Task: estimate the DFT (PBEsol) result for a two-dimensional (2D) nanosheet of NbSe$_2$ (+3.6% biaxial strain in its plane) (remark: without LO-TO splitting).
Answer: highest Γ-point phonon frequency 268 cm⁻¹

Q: What does SevenNet-0+D3(BJ) (machine-learned potential) give for GaSbSe$_2$Te (R3m) (remark: without LO-TO splitting)?
A: The highest Γ-point phonon frequency is 193 cm⁻¹.

Q: What does DFT (PBE) give for WSi$_2$ (Immm) (on the lattice of TiSi2) (remark: without LO-TO splitting)?
A: The highest Γ-point phonon frequency is 347 cm⁻¹.
Experiment gives WSi2 (I4/mmm) a highest zone-centre phonon of 450 cm⁻¹ (film, Raman scattering).

Q: What does EAM (force field) give for AlCuPt$_2$ (P4/mmm) (+2.4% uniaxial strain along [001]) (remark: doubtful: it relaxed to a cell whose proportions differ from the given one's by over 8%; without LO-TO splitting)?
A: The highest Γ-point phonon frequency is 297 cm⁻¹.

Task: estimate the PET-OMat-S (machine-learned potential) result for SnMg$_2$SrH$_8$ (P-3m1) (remark: without LO-TO splitting).
Answer: highest Γ-point phonon frequency 1455 cm⁻¹

Q: What does PET-MAD-S 1.6 (machine-learned potential) give for PbSnBi2 (P-6m2) (remark: without LO-TO splitting)?
A: The highest Γ-point phonon frequency is 123 cm⁻¹.

Task: estimate the DFT (PBEsol) result for KIF$_2$ (R-3m) (remark: without LO-TO splitting).
Answer: highest Γ-point phonon frequency 453 cm⁻¹

Q: What does GFN1-xTB (tight binding) give for Ti$_6$ZrN$_7$ (C2/m) (remark: without LO-TO splitting)?
A: The highest Γ-point phonon frequency is 496 cm⁻¹.

Q: What does DFT (r2SCAN) give for TaGe$_2$ (I4/mmm) (at 3 GPa) (remark: without LO-TO splitting)?
A: The highest Γ-point phonon frequency is 231 cm⁻¹.

Task: estimate the PET-OMAD-S (machine-learned potential) result for ordered Sc$_{0.6}$In$_{0.2}$Al$_{0.2}$N (Cm) (remark: without LO-TO splitting).
Answer: highest Γ-point phonon frequency 645 cm⁻¹

Task: estimate the DFT (PBE) result for rhombohedral Sb (R-3m) (+2% uniaxial strain along [11-20]) (remark: without LO-TO splitting).
Answer: highest Γ-point phonon frequency 148 cm⁻¹
When unstrained Sb (R-3m) is measured, the highest zone-centre phonon is 150.8 cm⁻¹ (single crystal, 290 K, femtosecond pump-probe reflectivity).

Task: estimate the DFT (PBE) result for WO$_3$ (P4/nmm) (-4.5% biaxial strain in the (110) plane) (remark: without LO-TO splitting).
Answer: highest Γ-point phonon frequency 1156 cm⁻¹

Q: What does DFT (PBEsol) give for In$_3$La (Pm-3m) (remark: without LO-TO splitting)?
A: The highest Γ-point phonon frequency is 147 cm⁻¹.

Task: estimate the PET-MAD-S 1.6 (machine-learned potential) result for ZrN (P63/mmc) (-1.5% biaxial strain in the (11-20) plane, other dimensions held) (remark: without LO-TO splitting).
Answer: highest Γ-point phonon frequency 665 cm⁻¹

Task: estimate the MACE-MPA-0+D3(BJ) (machine-learned potential) result for ordered K$_{0.5}$Li$_{0.5}$Se (P6$_3$/mmc) (remark: without LO-TO splitting).
Answer: highest Γ-point phonon frequency 226 cm⁻¹

Q: What does PET-OMat-S (machine-learned potential) give for Ga$_7$Mo (Fm-3m) (remark: without LO-TO splitting)?
A: The highest Γ-point phonon frequency is 203 cm⁻¹.

Q: What does DFT (r2SCAN) give for AlInZn$_2$O$_5$ (P6$_3$/mmc) (+1% biaxial strain in the (0001) plane) (remark: without LO-TO splitting)?
A: The highest Γ-point phonon frequency is 753 cm⁻¹.

Q: What does PET-OMat-S (machine-learned potential) give for AgI (F-43m) (remark: without LO-TO splitting)?
A: The highest Γ-point phonon frequency is 89 cm⁻¹.
As measured, AgI (P63mc) has a highest zone-centre phonon of 112 cm⁻¹ (nanostructure, Raman scattering).

Task: estimate the PET-MAD-S 1.6 (machine-learned potential) result for a two-dimensional (2D) nanosheet of ScTeCl (+3% biaxial strain in its plane) (remark: without LO-TO splitting).
Answer: highest Γ-point phonon frequency 284 cm⁻¹

Q: What does PET-MAD-S 1.6+D3(BJ) (machine-learned potential) give for SiMoN$_2$F$_4$ (Amm2) (remark: without LO-TO splitting)?
A: The highest Γ-point phonon frequency is 1235 cm⁻¹.

Q: What does SevenNet-0 (machine-learned potential) give for Y$_3$KS$_3$TeSe (P-6) (remark: without LO-TO splitting)?
A: The highest Γ-point phonon frequency is 285 cm⁻¹.

Q: What does EAM (force field) give for beta-AlCo (remark: without LO-TO splitting)?
A: The highest Γ-point phonon frequency is 293 cm⁻¹.

Q: What does PET-OMat-S (machine-learned potential) give for ordered In$_{0.5}$Ga$_{0.5}$P (P3m1) (+1.6% biaxial strain in the (0001) plane) (remark: without LO-TO splitting)?
A: The highest Γ-point phonon frequency is 334 cm⁻¹.
Measurements on unstrained In0.5Ga0.5P (alloy, F-43m) find a highest zone-centre phonon of 372 cm⁻¹ (infrared transmission).

Task: estimate the PET-OMat-S (machine-learned potential) result for AlNbHfC (P-3m1) (remark: without LO-TO splitting).
Answer: highest Γ-point phonon frequency 617 cm⁻¹